First-principles data

We ran vdW-DF on Co2Pd3Si10 [#139] ((001) in-plane biaxial strain of -0.8%) and found that its density of states within about 0.4 eV of the Fermi energy is 0.343 states/eV per atom, its strain-induced change in total energy is 0.345 meV/atom and its average in-plane stress (σ_xx + σ_yy)/2 (tensile > 0) is -0.598 GPa.
We ran PBEsol on calcite-type VBO3 [#167] and found that its unit cell dimension a is 4.598 Å, its c-axis length is 14.39 Å, its ρ_calc is 4.150 g/cm³, its mean nearest-neighbor separation is 1.509 Å, its shortest O–neighbor distance in the first coordination shell is 1.384 Å and its longest O bond length in the first coordination shell is 1.384 Å. Experimentally, it has a = 4.573, c = 14.32 Å (diffraction).
We ran PET-MAD-S 1.6 (machine-learned potential) on La3YO6 [#156] ((0001) in-plane biaxial strain of +0.5%) and found that its strain-induced change in total energy is 0.587 meV/atom and its average in-plane stress (σ_xx + σ_yy)/2 (tensile > 0) is 1.209 GPa.
We ran r2SCAN on Si5CGe4 [#160] (+2% uniaxial strain parallel to [1-100]) and found that its strain averaged over the two transverse directions is -0.449 %.